Computed values

| formula | symmetry | system | lab value | method | volume [Å3/atom] |
|---|---|---|---|---|---|
| ordered In$_{0.8}$Al$_{0.2}$P$_{0.8}$Sb$_{0.2}$ | Imm2, orthorhombic | - | - | GFN1-xTB (tight binding) | 26.4 |
| Zn$_{2}$CuAs | Fm$\bar{3}$m, cubic | - | - | PET-OMat-S (machine-learned potential) | 15.8 |
| Al6PAs2Sb3 | P3m1 | - | - | DFT (r2SCAN) | 25.6 |
| TaCu | P4/nmm, tetragonal | - | - | PET-OMat-S (machine-learned potential) | 15.3 |
| CaZnBr$_{2}$ | R$\bar{3}$m, rhombohedral | - | - | PET-OMat-S (machine-learned potential) | 40.5 |
| rutile-type silica | - | - | volume = 7.77 Å³/atom (diffraction) | DFT (r2SCAN) | 7.8 |
| Ga$_{2}$Al$_{5}$P$_{4}$As$_{3}$ | R3m, rhombohedral | - | - | DFT (r2SCAN) | 21.5 |
| AlB2-type scandium diboride | - | - | volume = 10.08 Å³/atom (diffraction) | OFR2 | 10.0 |
| Mg2ScGe | P4/mmm | - | - | DFT (PBEsol) | 19.0 |
| zinc peroxide | Pa$\bar{3}$, cubic | +0.5% biaxial strain in the (110) plane | - | PET-OMat-S+D3(BJ) (machine-learned potential) | 10.0 |
| CuGaCl4 | I-4 | -2% biaxial strain in the (001) plane | unstrained CuGaCl4 (P-42c): volume = 24.90 Å³/atom (288 K, diffraction) | DFT (r2SCAN) | 24.6 |
| Ca$_{2}$ZnAl | Cmcm, orthorhombic | - | - | DFT (PBEsol) | 24.2 |